DFT results

InAuI2 (space group C2/m) was studied in B1WC, where its computed bandgap energy equals 1.11 eV.
Pd3PtSi8 (space group Pm-3m) was studied in HSE, where its computed bandgap energy equals 0.00 eV.
tetragonal KMgBi (space group P4/nmm, no. 129) was studied in RS-DDH, where its computed bandgap energy equals 1.07 eV. Measurements on it find a band gap of 0.02 eV (single crystal, 5.2 K, scanning tunnelling spectroscopy).
Within TASK, hexagonal InAl3Te4 (space group P6_3mc, no. 186) is found to have a computed bandgap energy of 1.71 eV.
Within LDA, monoclinic YScAl2N4 (space group C2/m, no. 12) (+1.2% biaxial strain in the (010) plane) is found to have a computed bandgap energy of 0.67 eV.
Within HSE06+D3(BJ), monoclinic AsSeI (space group P2_1/m, no. 11) is found to have a computed bandgap energy of 1.60 eV.
Within rev-vdW-DF2, rhombohedral Sn2SiGe2 (space group R3m, no. 160) is found to have a computed bandgap energy of 0.00 eV.
PdIn2SnBi (space group P3m1) was studied in HSE, where its computed bandgap energy equals 0.00 eV.
PdCuIn4 (space group P4/mmm) was studied in N12, where its computed bandgap energy equals 0.00 eV.
Within HSE, Mg3Cd3Se2Te4 (space group P3m1) is found to have a computed bandgap energy of 1.76 eV.
Within HISS+SOC, AgHg2InSe3S (space group Cm) is found to have a computed bandgap energy of 0.60 eV.
tetragonal BeZn2HgTe4 (space group P-42m, no. 111) was studied in TM, where its computed bandgap energy equals 1.07 eV.